Simulation summary

Within rev-vdW-DF2, the point defect Cl_Te (site 1 of 4) in trigonal Mo4S3SeTe4 in P3m1, #156 (1 in 12) is found to have a calculated HOMO-LUMO gap of 0.000 eV.
The point defect Ge_Sb in orthorhombic In2Ga2As3Sb in Fmm2, #42 (1 in 4) was studied in HSE06, where its calculated largest Eg near the Fermi energy equals 0.324 eV and its calculated HOMO-LUMO gap equals 0.000 eV.
Within PBEsol, the (110) orthorhombic CaRu2Ga3 surface in Cmcm, #63 (6.0 Å film) is found to have a N(E) within ~0.2 eV of EF of 0.742 states/eV per atom.
The neutral point defect V_Pt in tetragonal CaYPt2 in P4/mmm, #123 (32-atom cell, from the pure elements) was studied in r2SCAN+SOC (remark: doubtful: it includes the strain energy of another functional's geometry), where its formation enthalpy equals 1.68 eV.
Within PBEsol+DMFT, cubic ScIrCoGa in F-43m, #216 is found to have a max. long-lived d moment (PM state) of 0.177 μ_B and a max. d-shell μ_inst of 1.431 μ_B.
Within PET-OMat-S (machine-learned potential), a neutral Al-on-Y antisite (next to 5 Al, 6 Y and 4 Zn) in Y3Zn2Al3 in Cmcm (48-atom cell, from the pure elements) is found to have a formation enthalpy of 1.15 eV.
the (110) tetragonal VPdAu surface in I4mm, #107 (3.9 Å film) was studied in HSEsol, where its calculated band gap equals 0.00 eV.
cubic Fr2PdH6 in Fm-3m, #225 was studied in MS1, where its electron band mass equals 1.10 m0.
Within r2SCAN, orthorhombic La2OSe2 in Cmc21, #36 is found to have a mean atomic volume of 25.7 Å³ per atom.
cubic LaNiBi in F-43m, #216 was studied in PBEsol, where its electron band mass equals 0.46 m0.
Within PBEsol, Ba2PtNi in R3m is found to have a ΔEf of -0.39 eV per atom.
The point defect H_O (6-fold site) in tetragonal perovskite strontium hafnium oxide (1 in 18) was studied in PBEsol, where its substitutional energy equals 6.20 eV.
Be substituting for In in corundum-type In2O3 in R-3c (1 in 12) was studied in r2SCAN, where its cell spin magnetic moment equals 1 μ_B and its maximum atom-resolved spin moment equals 0.257 μ_B.
The point defect O_Se in chalcopyrite silver aluminium diselenide in I-42d, #122 (1 in 16) was studied in HISS, where its calculated largest Eg near the Fermi energy equals 2.724 eV and its calculated HOMO-LUMO gap equals 2.724 eV. Experimentally, undoped AgAlSe2 (I-42d) has a band gap of 2.7 eV (powder, diffuse reflectance).
The (0001) surface of MgIr2Sn2 in P-3m1 (10.8 Å film) was studied in HSE06, where its N(E) within ~0.2 eV of EF equals 0.391 states/eV per atom.
Within SevenNet-0 (machine-learned potential), CsRu2As2 in I4/mmm is found to have a mean atomic volume of 25.1 Å³ per atom.
Within PBEsol, a neutral C vacancy (site 4 of 4) in Si8C7Ge in Amm2 (32-atom cell) is found to have a N(E) within ~0.4 eV of EF of 0.086 states/eV per atom.
monoclinic Ag10CuAu3 in Pm, #6 was studied in PBEsol, where its ΔEf equals 0.00 eV per atom.
Within r2SCAN, the (100) tetragonal RuCo2CuAl4 surface in I4/mmm, #139 (5.9 Å film) is found to have a ⟨dNN⟩ of 2.476 angstrom, a film thickness (nucleus to nucleus) of 4.112 angstrom and a closest atom–atom distance of 2.412 angstrom.
rhombohedral SrCaTi2F12 in R-3m, #166 was studied in HSE06, where its mean atomic volume equals 12.7 Å³ per atom.
Within PET-OMat-S (machine-learned potential), rhombohedral Sr3CaHf4Sb8 in R-3m, #166 is found to have an isotropic shear modulus μ (Hill approximation) of 26.13 GPa, an isotropic Young's modulus in the Voigt–Reuss–Hill (VRH) scheme of 67.21 GPa, a C11 of 83.93 GPa, a C12 of 27.76 GPa, a C13 of 43.42 GPa and a C33 of 74.74 GPa.
Within HISS, the (11-20) rhombohedral Sr2AuN surface in R-3m, #166 (7.6 Å film) is found to have a calculated band gap of 1.15 eV.
The (001) surface of CsAgS3 in C2/c (10.3 Å film) was studied in MACE-MPA-0 (machine-learned potential), where its surface formation energy equals 0.11 J/m2.
the (100) tetragonal LaRhNiSi2 surface in P4/nmm, #129 (8.2 Å film) was studied in r2SCAN, where its N(E) within ~0.2 eV of EF equals 0.649 states/eV per atom.